* RbZrCl3 (R-3m): the learned potential PET-MAD, at its own relaxed structure and not DFT's equilibrium volume predicted by a machine-learned interatomic potential 27.33 Å³/atom, formation energy ΔE_f with structures relaxed and evaluated by a machine-learned interatomic potential -1.904 eV/atom, MLIP energy above competing phases (MLIP-relaxed structures) 181 meV atom⁻¹
* LaFe2AuAs2 (P4mm): the learned potential PET-OMATPES, at its own relaxed structure and not DFT's equilibrium volume predicted by a machine-learned interatomic potential 19.12 Å³/atom, formation energy ΔE_f with structures relaxed and evaluated by a machine-learned interatomic potential -0.522 eV/atom, MLIP energy above competing phases (MLIP-relaxed structures) 135 meV atom⁻¹
* Sr2La3As4 (P63/mcm): the learned potential PET-MAD, at its own relaxed structure and not DFT's equilibrium volume predicted by a machine-learned interatomic potential 29.00 Å³/atom, formation energy ΔE_f with structures relaxed and evaluated by a machine-learned interatomic potential -1.489 eV/atom, MLIP energy above competing phases (MLIP-relaxed structures) 111 meV atom⁻¹
* ClRhTe2Zn (R3m): the learned potential PET-MAD, at its own relaxed structure and not DFT's equilibrium volume predicted by a machine-learned interatomic potential 25.26 Å³/atom, formation energy ΔE_f with structures relaxed and evaluated by a machine-learned interatomic potential -0.536 eV/atom, MLIP energy above competing phases (MLIP-relaxed structures) 225 meV atom⁻¹
* RbCuPdS3 (C2/m): the learned potential PET-MAD, at its own relaxed structure and not DFT's equilibrium volume predicted by a machine-learned interatomic potential 29.14 Å³/atom, formation energy ΔE_f with structures relaxed and evaluated by a machine-learned interatomic potential -0.589 eV/atom, MLIP energy above competing phases (MLIP-relaxed structures) 85 meV atom⁻¹
* F7ScSn2 (P2_1/c): the learned potential PET-MAD, at its own relaxed structure and not DFT's equilibrium volume predicted by a machine-learned interatomic potential 16.57 Å³/atom, formation energy ΔE_f with structures relaxed and evaluated by a machine-learned interatomic potential -3.090 eV/atom, MLIP energy above competing phases (MLIP-relaxed structures) 62 meV atom⁻¹
* PbTaBO5 (P21/m): the learned potential PET-MAD, at its own relaxed structure and not DFT's equilibrium volume predicted by a machine-learned interatomic potential 14.03 Å³/atom, formation energy ΔE_f with structures relaxed and evaluated by a machine-learned interatomic potential -2.470 eV/atom, MLIP energy above competing phases (MLIP-relaxed structures) 96 meV atom⁻¹
* LiLuO3Zn (R3m): the learned potential PET-MAD, at its own relaxed structure and not DFT's equilibrium volume predicted by a machine-learned interatomic potential 12.17 Å³/atom, formation energy ΔE_f with structures relaxed and evaluated by a machine-learned interatomic potential -2.630 eV/atom, MLIP energy above competing phases (MLIP-relaxed structures) 54 meV atom⁻¹
* K2CuCoO4 (I-4): the learned potential PET-OMATPES, at its own relaxed structure and not DFT's equilibrium volume predicted by a machine-learned interatomic potential 14.41 Å³/atom, formation energy ΔE_f with structures relaxed and evaluated by a machine-learned interatomic potential -1.278 eV/atom, MLIP energy above competing phases (MLIP-relaxed structures) 64 meV atom⁻¹
* Be2Mn6NiTl (I4/mmm): the learned potential PET-OMATPES, at its own relaxed structure and not DFT's equilibrium volume predicted by a machine-learned interatomic potential 14.48 Å³/atom, formation energy ΔE_f with structures relaxed and evaluated by a machine-learned interatomic potential -0.060 eV/atom, MLIP energy above competing phases (MLIP-relaxed structures) 99 meV atom⁻¹
* KAu2Te2 (Fmmm): the learned potential PET-MAD, at its own relaxed structure and not DFT's equilibrium volume predicted by a machine-learned interatomic potential 33.57 Å³/atom, formation energy ΔE_f with structures relaxed and evaluated by a machine-learned interatomic potential -0.425 eV/atom, MLIP energy above competing phases (MLIP-relaxed structures) 83 meV atom⁻¹
* GaKO2 (Cmce): the learned potential PET-MAD, at its own relaxed structure and not DFT's equilibrium volume predicted by a machine-learned interatomic potential 16.21 Å³/atom, formation energy ΔE_f with structures relaxed and evaluated by a machine-learned interatomic potential -2.011 eV/atom, MLIP energy above competing phases (MLIP-relaxed structures) 44 meV atom⁻¹ [experiment: GaKO2 (Pbca): volume = 15.07 Å³/atom (diffraction)]
* BiPd (I-43m): the learned potential PET-MAD, at its own relaxed structure and not DFT's equilibrium volume predicted by a machine-learned interatomic potential 22.47 Å³/atom, formation energy ΔE_f with structures relaxed and evaluated by a machine-learned interatomic potential -0.107 eV/atom, MLIP energy above competing phases (MLIP-relaxed structures) 196 meV atom⁻¹ [experiment: BiPd (P63/mmc): volume = 22.04 Å³/atom (diffraction)]
* CoO6Rh2Sr (P312): the learned potential PET-OMATPES, at its own relaxed structure and not DFT's equilibrium volume predicted by a machine-learned interatomic potential 13.39 Å³/atom, formation energy ΔE_f with structures relaxed and evaluated by a machine-learned interatomic potential -1.479 eV/atom, MLIP energy above competing phases (MLIP-relaxed structures) 5 meV atom⁻¹
* Cs4P4SiV (P4_2/m): the learned potential PET-OMATPES, at its own relaxed structure and not DFT's equilibrium volume predicted by a machine-learned interatomic potential 35.00 Å³/atom, formation energy ΔE_f with structures relaxed and evaluated by a machine-learned interatomic potential -0.601 eV/atom, MLIP energy above competing phases (MLIP-relaxed structures) 34 meV atom⁻¹
* Ru3Th4U3 (P6_3mc): the learned potential PET-OMATPES, at its own relaxed structure and not DFT's equilibrium volume predicted by a machine-learned interatomic potential 25.07 Å³/atom, formation energy ΔE_f with structures relaxed and evaluated by a machine-learned interatomic potential -0.244 eV/atom, MLIP energy above competing phases (MLIP-relaxed structures) 117 meV atom⁻¹
* Al2Ba3Si3 (P-62m): the learned potential PET-MAD, at its own relaxed structure and not DFT's equilibrium volume predicted by a machine-learned interatomic potential 30.76 Å³/atom, formation energy ΔE_f with structures relaxed and evaluated by a machine-learned interatomic potential -0.432 eV/atom, MLIP energy above competing phases (MLIP-relaxed structures) 66 meV atom⁻¹
* Co3O12Y5 (P-1): the learned potential PET-OMATPES, at its own relaxed structure and not DFT's equilibrium volume predicted by a machine-learned interatomic potential 11.25 Å³/atom, formation energy ΔE_f with structures relaxed and evaluated by a machine-learned interatomic potential -2.844 eV/atom, MLIP energy above competing phases (MLIP-relaxed structures) 82 meV atom⁻¹
* Li5OsSmW (P4/nmm): the learned potential PET-OMat, at its own relaxed structure and not DFT's equilibrium volume predicted by a machine-learned interatomic potential 20.45 Å³/atom, formation energy ΔE_f with structures relaxed and evaluated by a machine-learned interatomic potential 0.028 eV/atom, MLIP energy above competing phases (MLIP-relaxed structures) 76 meV atom⁻¹
* Ni2ScSe4 (C2/m): the learned potential PET-OMATPES, at its own relaxed structure and not DFT's equilibrium volume predicted by a machine-learned interatomic potential 20.00 Å³/atom, formation energy ΔE_f with structures relaxed and evaluated by a machine-learned interatomic potential -0.837 eV/atom, MLIP energy above competing phases (MLIP-relaxed structures) 96 meV atom⁻¹
* Rb4CuO2I2 (Ibam): the learned potential PET-MAD, at its own relaxed structure and not DFT's equilibrium volume predicted by a machine-learned interatomic potential 33.29 Å³/atom, formation energy ΔE_f with structures relaxed and evaluated by a machine-learned interatomic potential -1.350 eV/atom, MLIP energy above competing phases (MLIP-relaxed structures) 77 meV atom⁻¹
* Fe3PTi (P4/nmm): the learned potential PET-OMATPES, at its own relaxed structure and not DFT's equilibrium volume predicted by a machine-learned interatomic potential 12.63 Å³/atom, formation energy ΔE_f with structures relaxed and evaluated by a machine-learned interatomic potential -0.527 eV/atom, MLIP energy above competing phases (MLIP-relaxed structures) 50 meV atom⁻¹
* FGdO (Pm): the learned potential PET-OMATPES, at its own relaxed structure and not DFT's equilibrium volume predicted by a machine-learned interatomic potential 21.57 Å³/atom
* Cs2GePt6Si (Fm-3m): the learned potential PET-MAD, at its own relaxed structure and not DFT's equilibrium volume predicted by a machine-learned interatomic potential 22.11 Å³/atom, formation energy ΔE_f with structures relaxed and evaluated by a machine-learned interatomic potential 0.146 eV/atom, MLIP energy above competing phases (MLIP-relaxed structures) 626 meV atom⁻¹
* FeGeLiRh (F-43m): the learned potential PET-OMATPES, at its own relaxed structure and not DFT's equilibrium volume predicted by a machine-learned interatomic potential 13.04 Å³/atom, formation energy ΔE_f with structures relaxed and evaluated by a machine-learned interatomic potential -0.376 eV/atom, MLIP energy above competing phases (MLIP-relaxed structures) 82 meV atom⁻¹
* AsSiTiZr (P4/nmm): the learned potential PET-MAD, at its own relaxed structure and not DFT's equilibrium volume predicted by a machine-learned interatomic potential 17.34 Å³/atom, formation energy ΔE_f with structures relaxed and evaluated by a machine-learned interatomic potential -0.922 eV/atom, MLIP energy above competing phases (MLIP-relaxed structures) 146 meV atom⁻¹
* IIr3Se5 (Cm): the learned potential PET-MAD, at its own relaxed structure and not DFT's equilibrium volume predicted by a machine-learned interatomic potential 20.94 Å³/atom, formation energy ΔE_f with structures relaxed and evaluated by a machine-learned interatomic potential -0.309 eV/atom, MLIP energy above competing phases (MLIP-relaxed structures) 69 meV atom⁻¹
* Ca2MnSb2 (P4_2/mcm): the learned potential PET-OMATPES, at its own relaxed structure and not DFT's equilibrium volume predicted by a machine-learned interatomic potential 29.22 Å³/atom, formation energy ΔE_f with structures relaxed and evaluated by a machine-learned interatomic potential -0.927 eV/atom, MLIP energy above competing phases (MLIP-relaxed structures) -10 meV atom⁻¹
* GdTa2BeB5 (P63/mmc): the learned potential PET-OMATPES, at its own relaxed structure and not DFT's equilibrium volume predicted by a machine-learned interatomic potential 10.33 Å³/atom, formation energy ΔE_f with structures relaxed and evaluated by a machine-learned interatomic potential -0.723 eV/atom, MLIP energy above competing phases (MLIP-relaxed structures) 3 meV atom⁻¹
* As7Fe2Ge5K6 (P3m1): the learned potential PET-OMATPES, at its own relaxed structure and not DFT's equilibrium volume predicted by a machine-learned interatomic potential 25.67 Å³/atom, formation energy ΔE_f with structures relaxed and evaluated by a machine-learned interatomic potential -0.385 eV/atom, MLIP energy above competing phases (MLIP-relaxed structures) 66 meV atom⁻¹
* KPdS2 (P2_1/m): the learned potential PET-MAD, at its own relaxed structure and not DFT's equilibrium volume predicted by a machine-learned interatomic potential 26.06 Å³/atom, formation energy ΔE_f with structures relaxed and evaluated by a machine-learned interatomic potential -0.782 eV/atom, MLIP energy above competing phases (MLIP-relaxed structures) 56 meV atom⁻¹
* RbSi3BO8 (P2): the learned potential PET-MAD, at its own relaxed structure and not DFT's equilibrium volume predicted by a machine-learned interatomic potential 14.22 Å³/atom, formation energy ΔE_f with structures relaxed and evaluated by a machine-learned interatomic potential -2.844 eV/atom, MLIP energy above competing phases (MLIP-relaxed structures) 47 meV atom⁻¹